DFT results

Task: estimate the SevenNet-0+D3(BJ) (machine-learned potential) result for gamma-GaSe (R3m) (+2% biaxial strain in the (0001) plane).
Answer: V/N 25.5 A^3/atom
Experimentally, unstrained GaSe (P63/mmc) has a volume of 24.13 Å³/atom (diffraction).

Task: estimate the LAK result for GeSi6Sn (Amm2) (+1.6% [010] uniaxial strain, lateral dimensions fixed).
Answer: calculated band gap E_g 0.59 eV